## rhombohedral Hf₄CN₃ (space group R3̄m), neutral N-site vacancy (site 1 of 2), relative to the pure elements, supercell of 32 atoms
PET-OMAD-S (machine-learned potential) results
ΔEf: 3.63 eV

## molybdenum (Mo), (110) surface plane, 6.6 Å thin film
LDA results
WF: 4.96 eV
experiment: work function = 4.95 eV ((110) face)

## lanthanum dicarbide (LaC₂), thin film exposing the (110) face, ca. 14 Å thick, outermost lanthanum exchanged for cerium
PBE results
total magnetic moment per atom: 0.13 μB/atom

## monoclinic Sn₂PbMg₃Se₆ (space group C2/m)
GLLB-SC results
remark: doubtful
electron effective mass m*: 0.29 m_0

## tiemannite (mercury selenide)
LDA results
incompressibility: 58 GPa
experiment: bulk modulus = 51.7 GPa (zincblende)

## frohbergite (iron ditelluride), (001) surface plane, 5.8 Å thin film
PBEsol results
remark: doubtful
DOS within ~0.2 eV of EF: 1.248 states/eV per atom

## CdZn2S2Se (space group Imm2), (100) surface, 8.0 Å film
PBE+D4 results
calculated band gap: 1.85 eV

## trigonal ScInN₂ (space group P3m1)
r²SCAN+D3(BJ)-ATM results
electron effective mass m*: 0.22 m_0

## rhombohedral calcium nitride chloride (Ca₂NCl) (space group R3̄m), (112̄0) surface plane, 5.4 Å thin film
HSE06@PBE results
calculated band gap: 1.51 eV

## HfPtSSe3 (space group Pm)
MACE-MPA-0+D3(BJ) (machine-learned potential) results
remark: without LO-TO splitting
highest phonon wavenumber at q = 0 (without LO–TO splitting): 338 cm-1

## rock salt zirconium nitride (space group Fm3̄m), (001) surface plane, 20.5 Å thin film
PBEsol results
DOS within ~0.2 eV of EF: 0.346 states/eV per atom

## Mn8Ru4Si3Ge (space group P-43m)
SevenNet-l3i5 (machine-learned potential) results
shear modulus (VRH average): 42.20 GPa
modulus of elasticity (Hill average): 119.0 GPa
ω_max(Γ) of the simulation cell: 333.2 cm-1
mixing energy relative to Mn₂RuSi and Mn₂RuGe in the F4̄3m structure: 6.870 meV atom⁻¹
VRH Poisson's ratio: 0.409
polycrystalline longitudinal sound velocity: 5.721 km s⁻¹